Computed values

When zircon-type CaCrO4 (ε_biax = +1.5% in the (001) plane) is calculated with PET-OMat-S (machine-learned potential), the energy relative to the unstrained cell is 2.211 meV/atom and the mean in-plane stress, positive in tension is 1.588 GPa. We ran r²SCAN+D3(BJ)-ATM on ordered Hf0.5Zr0.5O2 (space group Pmmn) and found that its volume is 11.1 Å³/atom. When MgO (space group P42/mnm) (ε_[001] = +1%, uniaxial) is calculated with GGA-PBEsol, the electron effective mass is 0.35 m_e. When AgCuAl4 (space group P4/mmm) is calculated with LDA (remark: doubtful: it includes the strain energy of another functional's geometry), the formation energy is 0.10 eV/atom. When hexagonal Ag2O (space group P-3m1) is calculated with GGA-PBE, the bulk modulus is 95 GPa. When unstrained CaCl2 (Pnnm) is measured, the band gap is 10.5 eV (single crystal, XPS and quantum yield). When CaCl2 (space group Fm-3m) (in the SrCl2 lattice) is calculated with PBE+D3(BJ), the calculated band gap is 4.84 eV. We ran GGA-PBE on YZr2Ni3Al3 (space group Ima2) and found that its density is 5.814 g/cm³, its mean distance to the nearest neighbour is 2.587 Å, its lattice constant a is 7.124 Å, its lattice constant b is 12.12 Å and its lattice constant c is 6.988 Å. When MgScSe2I (space group I-4m2) (under 4.5 GPa) is calculated with r²SCAN (remark: without LO-TO splitting), the highest zone-center phonon is 330 cm-1. When CdTe (zincblende, F-43m) is measured, the Debye temperature is 160 K (calorimetric, low-temperature limit). When wurtzite CdTe (space group P63mc) (input geometry: Cmc2_1, No. 36) is calculated with GGA-PBE, the elastic Debye temperature is 157.3 K. We ran r²SCAN on V2AlC MAX phase (space group P63/mmc) (+2.4% uniaxial strain along [11-20], other dimensions held) and found that its density of states within about 0.2 eV of the Fermi level is 0.565 states/eV per atom, its energy relative to the unstrained cell is 6.958 meV/atom and its uniaxial stress, positive in tension is 7.695 GPa. When Ba2ZrTiO6 (space group P4/mmm) (ε_[110] = +1.6%, uniaxial) is calculated with rigid-ion Morse (force field), the energy relative to the unstrained cell is 2.649 meV/atom and the uniaxial stress, positive in tension is 3.811 GPa. When TiVO4 (space group Pmn21) (ε_biax = +1% in the (001) plane) is calculated with GGA-PBEsol, the density of states within about 0.4 eV of the Fermi level is 0.357 states/eV per atom, the spin polarisation near the Fermi level is 88.72 %, the largest spin moment on one atom is 0.769 μB, the energy relative to the unstrained cell is 1.926 meV/atom and the mean in-plane stress, positive in tension is 3.184 GPa. We ran r²SCAN on Pb2HfTiO6 (space group P4mm) (ε_biax = +1.5% in the (100) plane) and found that its calculated band gap is 2.72 eV. When NaAgAl2S4 (space group C2/m) (under 1 GPa) is calculated with GLLB-SC, the calculated band gap is 3.52 eV. We ran mBJ on CsLiZnF4 (space group P4/mmm) and found that its hole mass (harmonic mean over directions) is 2.268 m_e. When Mg4SeTe3 (space group P-4m2) is calculated with GGA-PBEsol (remark: without LO-TO splitting), the highest zone-center phonon is 290 cm-1. We ran GGA-PBEsol on SrVP2 (space group I4/mmm) and found that its density is 4.403 g/cm³, its mean distance to the nearest neighbour is 2.608 Å, its lattice constant a is 3.650 Å, its lattice constant c is 22.71 Å and its mean distance from the P site to its first shell of neighbours is 2.695 Å. When MgCdSTe (space group P3m1) (+3% biaxial strain parallel to (0001), zero out-of-plane strain) is calculated with HSE, the calculated band gap is 1.48 eV. When ZnIn (space group C2/m) is calculated with PET-OMAD-S (machine-learned potential), the bulk modulus is 52 GPa. We ran PET-OMat-S (machine-learned potential) on FePtNi4 (space group P3m1) (ε_biax = -0.5% in the (0001) plane) and found that its energy relative to the unstrained cell is 0.744 meV/atom and its mean in-plane stress, positive in tension is -2.000 GPa. We ran GGA-PBE on Ga7P6As (space group Imm2) (ε_[100] = +1%, uniaxial) and found that its lattice constant a is 3.958 Å, its lattice constant b is 27.41 Å, its lattice constant c is 5.510 Å, its density is 4.161 g/cm³, its mean distance to the nearest neighbour is 2.390 Å and its shortest distance from Ga to its first shell of neighbours is 2.379 Å. When Co2HfGe2 (space group Pbcm) is calculated with GGA-PBE, the magnetic moment is 0.00 μB/atom. As measured, RbH (Fm-3m) has an optical gap of 4.91 eV (at an unstated temperature, by optical transmission). When rock salt RbH is calculated with GW (G₀W₀@PBE), the calculated band gap is 5.26 eV. When SnSi7 (space group P-43m) (+0.5% biaxial strain in the (001) plane) is calculated with MACE-MPA-0 (machine-learned potential), the energy relative to the unstrained cell is 0.425 meV/atom and the mean in-plane stress, positive in tension is 0.611 GPa.